Computed values

r2SCAN gives Y2Ge [Cmcm, orthorhombic] a volume of 26.6 Å³/atom. r2SCAN predicts that Sc3Pd2Pt [P4/mmm, tetragonal] has a volume of 17.8 Å³/atom. r2SCAN+rVV10 predicts that C16H8Cl2N2O2S2 [P-1, triclinic] has a volume of 11.2 Å³/atom. In the lab, it shows a volume of 11.49 Å³/atom (93 K, diffraction). r2SCAN predicts that Ba2In3Ga [Cm] has a volume of 31.0 Å³/atom. r2SCAN+rVV10 gives HgSnSe [Cmme, orthorhombic] a volume of 26.6 Å³/atom. r2SCAN gives Sc2MgZrN [P4/mmm] a volume of 18.3 Å³/atom. r2SCAN gives Mg5NiRh4 [P4/mmm, tetragonal] a volume of 14.6 Å³/atom. r2SCAN+rVV10 predicts that C6H6ONBr [P21, monoclinic] has a volume of 10.3 Å³/atom. Experimentally, it has a volume of 11.13 Å³/atom (293 K, diffraction). r2SCAN predicts that Ni2ZrAl [Fm-3m, cubic] has a volume of 14.1 Å³/atom. r2SCAN+rVV10 predicts that Rb2Zn2Te2S [C2/m] has a volume of 30.8 Å³/atom. r2SCAN+U predicts that Na2CeNpCl8 [P-1, triclinic] has a volume of 29.7 Å³/atom. r2SCAN+rVV10 gives Cs2NaZrBr6 [Fm-3m, cubic] a volume of 33.9 Å³/atom.